Computed values

Within BLYP, bcc barium metal is found to have a unit-cell edge length a of 5.102 angstrom. Experimentally, it has a = 5.023 Å (α, bcc, 298 K).
AsSeI in P2₁/c was studied in r2SCAN-L, where its calculated min. direct gap equals 1.65 eV.
columbite calcium metaniobate was studied in r2SCAN+D4, where its atomic volume equals 12 Å³ per atom. In the lab, CaNb2O6 (Pbcn) shows a volume of 12.41 Å³/atom (diffraction).
Within DFT-LDA, HoPO4 in I41/amd (remark: the highest of several in any direction) is found to have an ω_LO(q → 0) of 1191 cm⁻¹.
Within HSE06 hybrid DFT, orthorhombic antimony(III) selenide in Pnma (on the r2SCAN+rVV10 structure) is found to have a calculated band gap of 1.4 eV. When Sb2Se3 (Pnma) is measured, the band gap is 1.15 eV.
Within revPBE, Sc₅Ga₃ in P6₃/mcm is found to have a unit-cell edge length a of 8.169 angstrom and a lattice constant c of 6.001 angstrom. In experiments on it, a = 8.067, c = 6.036 Å (Si3Mn5 type).
Within r2SCAN meta-GGA, NiO (nickel monoxide) in Fm3̄m is found to have a C33 of 402 GPa, a C44 of 81.6 GPa and a C66 of 81.6 GPa. In experiments on it, the C44 is 110 GPa (298 K, experiment quoted from du Plessis et al. 1971).
Within optB86b-vdW, CsCl-type thallous iodide is found to have a unit-cell edge length a of 4.193 angstrom. In the lab, TlI (Pm-3m) shows a = 4.2 Å (cP2).
Within rev-vdW-DF2, Rh₂FeSn in I4/mmm is found to have a magnetic moment per atom of 1.0 μ_B/atom. Experimentally, it has a saturation moment per atom of 0.925 μB.
Within r2SCAN+rVV10, orthorhombic gadolinium manganite is found to have a unit-cell edge length a of 5.793 angstrom, a b lattice parameter of 7.446 angstrom and a lattice constant c of 5.311 angstrom. Experimentally, it has a = 5.318, b = 5.866, c = 7.431 Å (orthorhombic distorted perovskite (Pbnm), single crystal, Pbnm setting, on the paper's own axes).
Within vdW-DF-cx, Tl4PbTe3 in I4/mcm is found to have a unit-cell edge length a of 8.800 angstrom and a lattice constant c of 13.056 angstrom. Experiment gives Tl4PbTe3 (I4/mcm) a = 8.841 Å (tetragonal).
full-Heusler Ru₂TiSi was studied in r2SCAN+D4, where its calculated min. direct gap equals 0.71 eV.
Within HSE06+D3, tetragonal rutile stannic oxide is found to have a calculated min. direct gap of 3.13 eV. In the lab, it shows a band gap of 3.5 eV (approximate).
Within HSE06 hybrid DFT, Rb2TeI6 in Fm-3m is found to have a unit-cell edge length a of 11.829 angstrom.
Within PET-OMAD, Reuss's bound at 300 K, on a structure that the potential relaxed and DFT didn't, zinc-blende beryllium telluride is found to have a K_0 of 56 GPa. When it is measured, the bulk modulus is 66.8 GPa (zinc blende (B3), powder, 300 K).
Within revPBE+D3, Sm₂Mn₃Sb₄S₁₂ in C2/m (remark: D3 may have made this false; 4f moments left out) is found to have a spin magnetic moment of Mn of 3.94 μB.